Simulation summary

Formula & Space group & Case & Functional & Remark & Result & lab value \\
\hline
α-SnO & No. 129 & two-dimensional (2D) nanosheet, 2L & PBE+D3(BJ) & - & calculated lowest direct bandgap 2.198 eV & bulk SnO (P4/nmm): smallest direct gap = 2.5 eV \\
Co$_{3}$NiSi$_{8}$ & No. 221 & neutral silicon on the cobalt site (Si$_\text{Co}$), pure-element reservoirs, 24-atom supercell & PET-OMat-S (machine-learned potential) & - & formation enthalpy 3.21 eV & - \\
GeTe (10$\bar{1}$0) surface & No. 194 & 18.4 Å slab & DFT-PBE & - & WF 4.33 eV & GeTe (R3m): work function = 4.8 eV (2e+20 carriers per cm³, p-type, from Al-Al2O3-GeTe junction, tunnelling) \\
WMoGe$_{2}$Si$_{2}$ & No. 38 & neutral tungsten on the molybdenum site (W$_\text{Mo}$), calculated in a cell of 36 atoms & DFT-r2SCAN & - & average outward displacement of the defect's nearest neighbors 0.002 Å; largest displacement of a host atom 0.007 Å & - \\
TiVO$_{4}$ (010) surface & No. 65 & 6.5 Å slab & BLYP & - & magnetic moment per atom 0.17 Bohr magnetons per atom & - \\
TiGeO$_{4}$ (100) surface & No. 65 & 9.6 Å slab & DFT-r2SCAN & doubtful: it includes the strain energy of another functional's geometry & surface energy γ 0.90 J/m2 & - \\
TaW (010) surface & No. 65 & 11.6 Å slab & DFT-PBE & - & WF 4.78 eV & - \\
Hf$_{5}$N$_{5}$S$_{2}$ & No. 12 & - & DFT-r2SCAN & - & formation enthalpy -1.87 eV per atom & - \\
willemite-II Si$_{3}$N$_{4}$ & No. 220 & neutral nitrogen interstitial (N$_\text{i}$), nitrogen-rich, 28 atoms/cell & DFT-PBE & doubtful: it includes the strain energy of another functional's geometry & formation enthalpy 4.99 eV & - \\
hexagonal-diamond Ge & No. 194 & neutral copper interstitial (Cu$_\text{i}$), calculated in a cell of 48 atoms & WC & - & calculated E$_{LUMO}$ − E$_{HOMO}$ 0.000 eV & - \\
dolomite-type SrB2SnO6 & R-3 & - & DFT-r2SCAN & - & cell parameter a 4.951 Å; lattice parameter c 16.85 Å & a = 4.941, c = 16.768 Å (diffraction) \\
In$_{4}$S$_{2}$SeTe & P3m1, #156 & - & PBE+D3(BJ) & - & cell parameter a 4.035 Å; lattice parameter c 16.49 Å; ρ 5.214 g/cc; nearest-neighbor distance averaged over all atoms 2.650 Å; mean bond length at the In site for 4-fold coordination 2.687 Å & - \\